compound, symmetry, system, method, result, lab value
cubic manganese gallium nitride, No. 221, -, PBEsol, cell volume per atom 10.3 Å³/atom, volume 11.85 Å³/atom (diffraction)
hexagonal Ge4 Hf1 Ni6 Si2, No. 191, -, PBE, formation energy per atom -0.44 eV atom⁻¹, -
Se4 V1 Zr1, -, "2D sheet, biaxial in-plane strain ε = +1.2%", HSE06, largest local magnetic moment (spin contribution) 1.692 μB, -
orthorhombic C4 Ge2 Hf1 Si5, No. 25, -, PET-MAD-S 1.6 (machine-learned potential), cell volume per atom 14.2 Å³/atom, -
monoclinic Co1 Ge4 Pt3, No. 6, -, MACE-MPA-0 (machine-learned potential), G_VRH 53.64 GPa; E_Hill 143.8 GPa, -
orthorhombic Ag2 Al2 Cu1, No. 71, "biaxial ε_∥ = +0.5%, (001) plane", PET-MAD-S 1.6 (machine-learned potential), cell volume per atom 15.5 Å³/atom, -
monoclinic ordered Cd0.25Zn0.75S0.75Te0.125Se0.125, No. 6, "biaxial ε_∥ = +1%, (100) plane", PBEsol, cell volume per atom 22.3 Å³/atom, -
ScSbSe3, Immm, -, PBE, formation energy per atom -0.67 eV atom⁻¹, -